First-principles data

monoclinic ordered Al0.5Ga0.5 [Cm] was studied in HSE06, where its atomic volume equals 22.4 A^3/atom.
Within r2SCAN+D3(BJ), Sc3InO4Cl2Br2 [Fmm2] is found to have an atomic volume of 19.6 A^3/atom.
SnSi3 [Cm] was studied in GFN1-xTB (tight binding), where its atomic volume equals 24.1 A^3/atom.
Within mBEEF, Mo2P3 [P-6m2] is found to have an atomic volume of 15.3 A^3/atom.
Within r2SCAN+rVV10, In2Ga2Se3Te [Cm] (+2% biaxial strain in the (100) plane) is found to have an atomic volume of 29.1 A^3/atom.
Within rigid-ion Morse (force field), antiferrodistortive TiSrO3 (remark: doubtful) is found to have an atomic volume of 12.1 A^3/atom. Experiment gives TiSrO3 (I4/mcm) a volume of 11.84 Å³/atom (diffraction).
Within PBEsol, CsPbBr3 [Cmcm] (+3.6% biaxial strain in the (010) plane) is found to have an atomic volume of 37.5 A^3/atom. Experiment gives unstrained CsPbBr3 (Pnma) a volume of 39.83 Å³/atom (diffraction).
α-cristobalite GeO2 [P41212] was studied in HSE06, where its atomic volume equals 15.6 A^3/atom. In the lab, GeO2 (P42/mnm) shows a volume of 9.26 Å³/atom (diffraction).
Within Hartree-Fock, SrCaNb2N2O4 [I4mm] is found to have an atomic volume of 14.6 A^3/atom.
Within HSE06, monoclinic Zr2MoN [C2/m] is found to have an atomic volume of 16.6 A^3/atom.
trigonal Co3Fe2Ge [P-3m1] (-2% uniaxial strain along [0001]) was studied in HSE06, where its atomic volume equals 11.6 A^3/atom.
orthorhombic Ni2Sc2Ge [Immm] (+2% biaxial strain in the (010) plane) was studied in LDA, where its atomic volume equals 15.1 A^3/atom.
Within BLYP+D3, cubic BiLuSrBaO6 [F-43m] is found to have an atomic volume of 16.2 A^3/atom.
Within r2SCAN, cubic perovskite BaNbO3 [Pm-3m] is found to have an atomic volume of 13.8 A^3/atom. In the lab, it shows a volume of 13.18 Å³/atom (diffraction).
Within r2SCAN, trigonal AlB2P3 [P3m1] is found to have an atomic volume of 14.4 A^3/atom.
tetragonal Mg4CdS4Se [I-4m2] was studied in PBEsol+D3, where its atomic volume equals 23.5 A^3/atom.
Within PBEsol, cubic Al8Au3Pt [Pm-3m] is found to have an atomic volume of 17.8 A^3/atom.
SrPt3P [I4mm] was studied in MACE-MPA-0 (machine-learned potential), where its atomic volume equals 18.7 A^3/atom.
B19 IrMo was studied in vdW-DF2, where its atomic volume equals 16.1 A^3/atom. As measured, it has a volume of 14.64 Å³/atom (diffraction).
YAuSn [P63mc] was studied in PBEsol, where its atomic volume equals 22.8 A^3/atom. In the lab, YAuSn (P63mc) shows a volume of 22.87 Å³/atom (diffraction).
Within PET-OMat-S (machine-learned potential), Sn3Si2 [R-3m] is found to have an atomic volume of 29.6 A^3/atom.
Within HISS+SOC, trigonal PbCaSeO6 [P312] is found to have an atomic volume of 12.9 A^3/atom.
rhombohedral AgCu3LuMg [R3m] was studied in HSE12s, where its atomic volume equals 16.9 A^3/atom.
Within r2SCAN-L, tetragonal In2Au [P4/mmm] is found to have an atomic volume of 24.1 A^3/atom. In experiments on In2Au (Fm-3m), the volume is 22.91 Å³/atom (diffraction).